First-principles data

Crystal, Space group, expt., Functional, Average volume per atom [Å^3/atom]
cubic SnHfSrBaO6, F-43m, -, HSE06 hybrid DFT, 14
cubic ZnPtYCa, F-43m, -, DFT (PBEsol), 21
rhombohedral PbSrF6, R-3, PbSrF6 (P42/mmc): volume = 15.20 Å³/atom (diffraction), r2SCAN meta-GGA, 14
MgZrGe, Pnma, -, r2SCAN meta-GGA, 19
Li4(I2)(TeO3)2, P21/c, -, r²SCAN+rVV10, 19
NbRhZn2, Fm-3m, -, r2SCAN meta-GGA, 14
rhombohedral H3OPbI3, R3, -, DFT (PBE), 32
monoclinic Ti16Nd9Li5O48, Pm, -, r2SCAN meta-GGA, 12
Pd3TlPbS2, R-3m, -, r2SCAN meta-GGA, 20
orthorhombic BOF, Pca2_1, -, r2SCAN meta-GGA, 10
CdSnSCl2, Cmcm, -, r2SCAN meta-GGA, 26
orthorhombic ZnAu3, Cmce, volume = 16.26 Å³/atom (diffraction), r²SCAN+rVV10, 16
rhombohedral Sn2Hf4B2C, R-3m, -, r2SCAN meta-GGA, 16
rhombohedral MgNaF3, R3c, "MgNaF3 (Pnma): volume = 11.21 Å³/atom (200 K, diffraction)", r2SCAN meta-GGA, 11
LiMgCdIn, Pmn21, -, r2SCAN meta-GGA, 20
tetragonal Sn2Li2Ge, P4/mbm, -, r2SCAN meta-GGA, 21
hexagonal In3ZrY3Lu, P-6c2, -, r2SCAN meta-GGA, 27
tetragonal WLi2O4, I4_1/amd, volume = 10.73 Å³/atom (diffraction), r2SCAN meta-GGA, 11
rhombohedral ScGeS3, R-3, -, DFT-LDA, 20
tetragonal NaBF4, I4_1/a, NaBF4 (Cmcm): volume = 12.11 Å³/atom (diffraction), HSE06 hybrid DFT, 11
hexagonal CuY3GeO7, P6_3, -, r2SCAN meta-GGA, 12
monoclinic Bi2OS2, C2/m, -, r²SCAN+D4, 24
cubic Na3SbSe3, P2_13, -, r²SCAN+rVV10, 25
tetragonal Be5Tl2S6, P-4m2, -, r2SCAN meta-GGA, 18
rhombohedral Re4V3Si, R-3m, -, r2SCAN meta-GGA, 14
monoclinic ZrP2S7, C2, -, r²SCAN+rVV10, 26
orthorhombic Os2Ge3, Pbcn, volume = 14.96 Å³/atom (diffraction), r²SCAN+rVV10, 15
tetragonal RhMg2H6, I4/m, -, r2SCAN meta-GGA, 8
triclinic MoNbNaO6, P1, -, r2SCAN meta-GGA, 13
orthorhombic Hg2Fr, Imma, -, r2SCAN meta-GGA, 40
Na12MgTe3F8, I-43m, -, r2SCAN meta-GGA, 18
hexagonal HgSrSi, P6_3/mmc, -, r2SCAN meta-GGA, 26